DFT (r2SCAN) gives CaZnGe (space group F4̄3m, #216) (on the lattice of CaZnSn) a density of states within about 0.2 eV of the Fermi energy of 0.077 states/eV per atom.
DFT (r2SCAN) predicts that chalcopyrite AgAlSe2 (space group I-42d) (-1% uniaxial strain along [100]) has a static dielectric constant ε_0 of 8.4.
TPSS gives TiZrSnC (space group P6₃mc, #186) an E_form of -0.87 eV per atom.
revTPSS gives Al₅P₂As₂Sb (space group Imm2, #44) (at 2 GPa) a calculated electronic band gap of 0.84 eV.
hybrid DFT (HSE06) predicts that NaIO₃ (space group R3c, #161) has a calculated electronic band gap of 3.96 eV.
AM05 gives TaRhPtCu (space group F4̄3m, #216) a mean atomic volume of 14.4 A^3/atom.
DFT (PBEsol) gives Pt2PdGa (space group Fmmm) an EPC constant λ of 0.319 and an electronic mean free path ℓ at 300 K of 6.318 nm.
r2SCAN+rVV10 gives InGa₂AlSb₄ (space group P4̄2m, #111) (+2% biaxial strain in the (001) plane) a strain energy of 5.645 meV atom⁻¹ and an avg. in-plane stress (+ = tension) of 1.472 GPa.
DFT (PBEsol) predicts that Fr3CsBr4F4 (space group Amm2) has a Debye temperature from elastic constants of 125.9 K.
r2SCAN-L gives Nb₃Mn₂Pd (space group P4/mmm, #123) a density of states within about 0.2 eV of the Fermi energy of 0.579 states/eV per atom.
rVV10 predicts that hexagonal MoTe₂ (-1% uniaxial strain along [1-100]) has a calculated electronic band gap of 0.69 eV. Measurements on unstrained MoTe2 (2H, P63/mmc) find a band gap of 1.0 eV.
HSE06+D3 gives AsSeBr (space group P21/m) a calculated electronic band gap of 1.59 eV.
BEEF-vdW predicts that Hf3NbC2N2 (space group Pmm2) has a density of states within about 0.2 eV of the Fermi energy of 0.255 states/eV per atom.
hybrid DFT (HSE06) predicts that TaZrWMo (space group P4mm, #99) has a bulk modulus B_0 of 195 GPa.
PET-OMat-S (machine-learned potential) predicts that CaSnF6 (space group P312) has a mean atomic volume of 16.2 A^3/atom.
PET-MAD-S 1.6 (machine-learned potential) predicts that AgCu₅ (space group P4/mmm, #123) has a frequency of the lowest Γ-point optical mode (negative values denote imaginary frequencies) of 78.90 cm-1.
PET-MAD-S 1.6+D3(BJ) (machine-learned potential) gives Mg₂PbZnSe₄ (space group I4̄2m, #121) a frequency of the lowest Γ-point optical mode (negative values denote imaginary frequencies) of 52.95 cm-1.
HLE17 gives In₂Ga₂SSe₃ (space group Pm, #6) (-3% biaxial strain in the (001) plane, other dimensions held) a calculated minimum direct band gap of 1.656 eV.
TM predicts that SnGe (space group F-43m) (+4.5% biaxial strain in the (001) plane, other dimensions held) has a density of states within about 0.2 eV of the Fermi energy of 0.063 states/eV per atom, a strain energy of 39.17 meV atom⁻¹ and an avg. in-plane stress (+ = tension) of 4.595 GPa.
DFT (r2SCAN) gives Li₂Cu₂TiS₄ (space group I4̄2m, #121) a mass per unit volume of 3.088 g/cc, a nearest-neighbor distance averaged over all atoms of 2.316 Å, a lattice parameter a of 5.502 Å, a c lattice constant of 11.27 Å and an average Li-site bond length (4 nearest neighbors) of 2.477 Å.
DFT (PBEsol) gives Ti3Ir (space group Cmcm) a Debye temperature from elastic constants of 390.4 K. In experiments on Ti3Ir (Pm-3n), the Debye temperature is 238 K (calorimetric, specific heat).
HSE06+D3(BJ) predicts that As₄Se₅ (space group P2₁/m, #11) (at 3 GPa) has a calculated electronic band gap of 1.24 eV.
DFT (r2SCAN) predicts that Ga₃Te₂ (space group C2/m, #12) has a density of states within about 0.4 eV of the Fermi energy of 0.300 states/eV per atom and an ω_max(Γ) of the simulation cell of 143.6 cm-1.
DFT (r2SCAN) gives MgLu₂SnO₆ (space group R3̄, #148) a CBM effective mass of 0.38 m0.
DFT (r2SCAN) gives Ba₂HfPtO₆ (space group Fm3̄m, #225) (remark: doubtful) a CBM effective mass of 0.46 m0.
DFT (r2SCAN) gives Ba₃CaTe₄ (space group Cmmm, #65) (+2% biaxial strain in the (001) plane, other dimensions held) a static dielectric constant ε_0 of 14.1.
DFT (r2SCAN) gives GaAl₂N₃ (space group P3m1, #156) (-2% biaxial strain in the (0001) plane) a strain energy of 14.54 meV atom⁻¹ and an avg. in-plane stress (+ = tension) of -10.87 GPa.
DFT (r2SCAN) gives BaLaSi₂Ge₂ (space group P3̄m1, #164) a ρλ along the c-axis of 33.87 10⁻¹⁶ Ω m².
hybrid DFT (HSE06) predicts that Ba₂SrCaCd (space group P4/mmm, #123) has a density of states within about 0.2 eV of the Fermi energy of 1.352 states/eV per atom.
hybrid DFT (HSE06) predicts that Sr₂Mg₂HfScPt₄ (space group C222, #21) has a bulk modulus B_0 of 82 GPa.
PET-MAD-S 1.6 (machine-learned potential) gives V₂PdAuS₄ (space group P3̄m1, #164) (remark: without LO-TO splitting) an ω_max(Γ) of 495 cm-1.
hybrid DFT (HSE06) predicts that Mg₂Hg₂SSe₃ (space group P3m1, #156) (-2% biaxial strain in the (10-10) plane) has a mean atomic volume of 26.5 A^3/atom.